Calculated properties

Compound  Symmetry  Case  Functional  Remark  Result  experimental value
h-ScN  P63/mmc  -  SCAN  -  average volume per atom 13.3 Å³ per atom  ScN (Fm-3m): volume = 10.94 Å³/atom (diffraction)
ordered In0.5Ga0.5Se  I222  -  LDA  -  formation energy per atom -0.40 eV atom⁻¹  -
Co2ZrWO8  Amm2  -  r²SCAN  not the ground state; doubtful: it includes the strain energy of another functional's geometry  formation energy per atom -1.96 eV atom⁻¹  -
KLaZr2O6  P4/mmm  -  GGA-PBEsol  -  second-order elastic constant C33 348.4 GPa; second-order elastic constant C44 68.27 GPa; polycrystalline Poisson's ratio ν (Hill average) 0.279; longitudinal wave velocity of the polycrystalline aggregate 7.201 km s⁻¹; shear sound speed (polycrystalline) 3.986 km s⁻¹; θ_D^el 549.6 K  -
cubic RbCdF3  Pm-3m  on the lattice of KCdF3  BLYP  -  frequency of the lowest Γ-point optical mode (negative values denote imaginary frequencies) 83.90 cm⁻¹  -
Hf3Pd  P63/mmc  at 5 GPa  GGA-PBEsol  -  average volume per atom 18.7 Å³ per atom  -
A-La2O3  -  +3% biaxial strain in the (0001) plane  GGA-PBE  -  average volume per atom 17.0 Å³ per atom  unstrained La2O3 (Ia-3): volume = 18.62 Å³/atom (diffraction)
Ga2AlP3  Cmc21  +0.8% biaxial strain in the (100) plane  GFN1-xTB (tight binding)  -  E_strain 1.235 meV atom⁻¹; average in-plane stress (tensile positive) 1.114 GPa  -